KCuVN2 in P-4m2, ε_biax = -1.5% in the (001) plane by SevenNet-0 (machine-learned potential) -> mean atomic volume 14.9 Å^3/atom
HfNb3N4 in R-3m by GGA-PBEsol -> mean atomic volume 10.7 Å^3/atom
TiAlO3 in R3c by GGA-PBEsol -> mean atomic volume 9.4 Å^3/atom
Na10EuSn12 in I-43m by PBE+U -> mean atomic volume 31.6 Å^3/atom [measured: volume 30.70 Å³/atom (diffraction)]
lutetium tantalate in P-4m2, 4.5 GPa by GGA-PBEsol -> mean atomic volume 10.6 Å^3/atom [measured: LuTaO4 (P2/c) at ambient pressure: volume 11.92 Å³/atom (diffraction)]
copper indium diselenide in P-4m2 by vdW-DF2 -> mean atomic volume 28.6 Å^3/atom [measured: CuInSe2 (I-42d): volume 24.30 Å³/atom (293 K, diffraction)]
GaB5N3P3 in P3m1, 3 GPa by rev-vdW-DF2 -> mean atomic volume 9.6 Å^3/atom
Cu2ZnSnS4 in I-4 by GGA-PBEsol -> mean atomic volume 19.5 Å^3/atom [measured: volume 20.02 Å³/atom (293 K, diffraction)]
purple plague (AuAl2) in Fm-3m, +0.75% uniaxial strain along [001] by GGA-PBEsol -> mean atomic volume 18.0 Å^3/atom [measured: unstrained AuAl2 (Fm-3m): volume 18.00 Å³/atom (diffraction)]
AlBNP in P-6m2 by LDA -> mean atomic volume 14.0 Å^3/atom
tetragonal molybdenum disilicide, 3 GPa by PET-OMAD-S (machine-learned potential) -> mean atomic volume 13.1 Å^3/atom [measured: MoSi2 (I4/mmm) at ambient pressure: volume 13.42 Å³/atom (diffraction)]
InTe in P63/mmc by PET-OMAD-S+D3(BJ) (machine-learned potential) -> mean atomic volume 32.9 Å^3/atom [measured: InTe (Fm-3m): volume 29.22 Å³/atom (diffraction)]
TiMo3Te8 in P-6m2 by vdW-DF-cx -> mean atomic volume 25.2 Å^3/atom
AgAlTe2 in Amm2 by r2SCAN+D3(BJ)-ATM -> mean atomic volume 27.4 Å^3/atom [measured: AgAlTe2 (I-42d): volume 29.31 Å³/atom (diffraction)]
ordered Ba0.5Sr0.5TiO3 in Fm-3m, [111] axis strained uniaxially by +1.5% by CHGNet 0.3.0 (machine-learned potential) -> mean atomic volume 12.8 Å^3/atom
ZrFe6Ge6 in P6/mmm, ε_biax = -2.4% in the (11-20) plane by GGA-PBEsol -> mean atomic volume 12.7 Å^3/atom [measured: unstrained ZrFe6Ge6 (P6/mmm): volume 13.59 Å³/atom (diffraction)]
Ti5NbN6 in C2/m, ε_biax = +3% in the (001) plane by CHGNet 0.3.0 (machine-learned potential) -> mean atomic volume 10.1 Å^3/atom
Sc4Te2Se in R-3m by GGA-PBE -> mean atomic volume 24.6 Å^3/atom
InAlC in F-43m by optB88-vdW -> mean atomic volume 16.9 Å^3/atom
NbMoRuCo in Pmmm by GGA-PBE -> mean atomic volume 14.4 Å^3/atom
Mg2HgS2Se in Cm by r²SCAN -> mean atomic volume 24.9 Å^3/atom
wurtzite Si0.5Ge0.5 by r2SCAN+rVV10 -> mean atomic volume 21.1 Å^3/atom
TiNbRu4Al2 in P4/mmm, +2% biaxial strain in the (001) plane by GGA-PBEsol -> mean atomic volume 14.3 Å^3/atom
ordered In0.5Al0.5N in Cm, [010] axis strained uniaxially by +1.2% by GGA-PBE -> mean atomic volume 13.2 Å^3/atom